{"compound": "Sn4PbSi3", "space_group": "R3m", "method": "MS2", "E_form [eV/atom]": 0.3}
{"compound": "GaPbTi4", "space_group": "P-6m2", "method": "HSE03", "shear modulus (VRH average) [GPa]": 62.42, "Hill-averaged Young's modulus [GPa]": 160.4, "elastic tensor component C11 [GPa]": 216.3, "elastic tensor component C12 [GPa]": 118.7, "elastic tensor component C13 [GPa]": 51.80, "elastic tensor component C33 [GPa]": 244.5}
{"compound": "magnesium metasilicate", "space_group": "Ibam", "system": "[001], [010] shear strain component = +2.25%", "method": "evGW0@r2SCAN", "calculated electronic band gap [eV]": 7.6, "experiment": "unstrained MgSiO3 (enstatite, Pbca): band gap = 8.8 eV (300 K, normal-incidence specular reflectance)"}
{"compound": "caesium hafnium chloride", "space_group": "Fm-3m", "method": "r2SCAN+D3(BJ)-ATM", "static dielectric constant": 6}
{"compound": "AgInIrZr", "space_group": "F-43m", "method": "TM", "DOS near E_F (about ±0.2 eV) [states/eV per atom]": 0.724, "average Fermi velocity [10⁵ m/s]": 3.685}
{"compound": "Pd5Sn", "space_group": "C2", "method": "LDA", "remark": "doubtful: it includes the strain energy of another functional's geometry", "E_form [eV/atom]": -0.3}
{"compound": "AuMoPtTa", "space_group": "Pmmm", "method": "rev-vdW-DF2", "min. optical phonon freq. at Γ (imag. as negative) [cm-1]": 77.21}
{"compound": "AlGa4In2P7", "space_group": "Imm2", "system": "uniaxially strained by -1% along [100]", "method": "PBEsol", "min. optical phonon freq. at Γ (imag. as negative) [cm-1]": 49.90}
{"compound": "F2LiO4Sb3", "space_group": "Amm2", "method": "PBEsol+D3", "calculated E_g (direct) [eV]": 2.307}
{"compound": "C3GeNb3Sn", "space_group": "Pmm2", "system": "under biaxial strain of +1.5% in the (001) plane", "method": "r2SCAN+rVV10", "DOS near E_F (about ±0.2 eV) [states/eV per atom]": 0.464, "E_strained − E_unstrained [meV atom⁻¹]": 2.836, "average in-plane normal stress (+ tensile, − compressive) [GPa]": 1.714}
{"compound": "As8B2C8Hg", "space_group": "P-3m1", "method": "HSE06+D3(BJ)", "min. optical phonon freq. at Γ (imag. as negative) [cm-1]": -36.40}
{"compound": "PbZn3Se3Te", "space_group": "P3m1", "method": "PET-OMat-S (machine-learned potential)", "E_form [eV/atom]": -0.5}
{"compound": "PbSr4Te5", "space_group": "I4/m", "method": "r2SCAN", "V/N [Å^3/atom]": 37}
{"compound": "Ag3HfKSe4", "space_group": "P-43m", "method": "GW (G0W0 from HSE06)", "calculated E_g (direct) [eV]": 3.190}
{"compound": "AlB2-type TaB2", "space_group": "P6/mmm", "method": "r2SCAN", "electronic mean free path ℓ at room temperature [nm]": 5.452}
{"compound": "ZrGaAl2", "space_group": "I4/mmm", "method": "HSE06", "B_0 [GPa]": 110}
{"compound": "MgSnZnZr", "space_group": "Pmmm", "method": "PBEsol", "intrinsic resistivity at 300 K [μΩ cm]": 11}
{"compound": "PSrY2", "space_group": "R-3m", "system": "constrained to the CaY2P lattice", "method": "r2SCAN", "DOS near E_F (about ±0.2 eV) [states/eV per atom]": 0.946, "average Fermi velocity [10⁵ m/s]": 2.388, "Drude ħω_p (rms average over x, y and z) [eV]": 2.387, "ħω_p,ab [eV]": 2.779, "ħω_p,c [eV]": 1.285, "ρ_0λ averaged over transport directions [10⁻¹⁶ Ω m²]": 24.92}
{"compound": "HgZnSe2", "space_group": "Pmc21", "method": "PBEsol", "V/N [Å^3/atom]": 25}
{"compound": "CrRh5", "space_group": "Cmmm", "method": "AM05", "DOS near E_F (about ±0.2 eV) [states/eV per atom]": 0.972, "spin polarisation near the Fermi level [%]": 21.87, "maximum local spin moment [Bohr magnetons]": 1.249}
{"compound": "V2SSeTe2", "space_group": "P3m1", "method": "rVV10", "elastic tensor component C13 [GPa]": 16.60, "elastic tensor component C33 [GPa]": 47.30, "elastic tensor component C44 [GPa]": 10.87, "maximum local spin moment [Bohr magnetons]": 1.196, "Poisson's ratio (Voigt–Reuss–Hill average)": 0.301}
{"compound": "Sr2Ag2S2Se", "space_group": "C2/m", "method": "PBEsol", "B_0 [GPa]": 52}
{"compound": "SSeSn4Te2", "space_group": "R3m", "method": "BLYP", "conduction-band effective mass [m₀]": 0.26}
{"compound": "Al2Fe9Zn", "space_group": "P-3m1", "method": "PBEsol", "excess enthalpy over a mechanical mixture of Pm-3m Fe3Zn and Pm-3m Fe3Al [meV atom⁻¹]": -1.161, "Poisson's ratio (Voigt–Reuss–Hill average)": 0.355, "polycrystalline longitudinal sound velocity [km s⁻¹]": 5.721, "transverse sound velocity v_t of the polycrystalline aggregate [km s⁻¹]": 2.709, "Debye temperature from elastic constants [K]": 401.1}
{"compound": "niobium disilicide", "space_group": "Cmcm", "method": "SG4", "V/N [Å^3/atom]": 15, "experiment": "NbSi2 (P6222): volume = 14.60 Å³/atom (diffraction)"}
{"compound": "HfSe2", "space_group": "R-3m", "system": "at 4 GPa", "method": "HSE06+D3", "V/N [Å^3/atom]": 23}
{"compound": "Au3Bi2KRb2", "space_group": "R-3m", "system": "P = 2 GPa", "method": "PBEsol", "remark": "doubtful", "direction-averaged optical dielectric constant": 13.86, "directionally averaged long-wavelength refractive index": 3.723}
{"compound": "AgCNO", "space_group": "Cmcm", "method": "rev-vdW-DF2", "remark": "doubtful: it relaxed to a cell whose proportions differ from the given one's by over 8%; without LO-TO splitting", "highest phonon wavenumber at q = 0 (without LO–TO splitting) [cm-1]": 2151}
{"compound": "Ba2S6SnTi", "space_group": "R-3", "method": "PBEsol", "transverse sound velocity v_t of the polycrystalline aggregate [km s⁻¹]": 2.190, "Debye temperature from elastic constants [K]": 257.5}
{"compound": "V2NiPd5", "space_group": "I4/mmm", "method": "PET-OMat-S (machine-learned potential)", "transverse sound velocity v_t of the polycrystalline aggregate [km s⁻¹]": 2.876, "Debye temperature from elastic constants [K]": 394.5}
{"compound": "Ni3W", "space_group": "Pm-3n", "method": "SevenNet-l3i5 (machine-learned potential)", "E_form [eV/atom]": 0.0}
{"compound": "AlAsBiIn", "space_group": "Pmmn", "method": "PBEsol", "mass per unit volume [g/cc]": 7.396, "nearest-neighbor distance averaged over all atoms [Å]": 2.717, "a [Å]": 3.814, "b lattice parameter [Å]": 5.676, "lattice constant c [Å]": 8.829, "mean distance between the bismuth site and the 7 closest atoms [Å]": 3.178}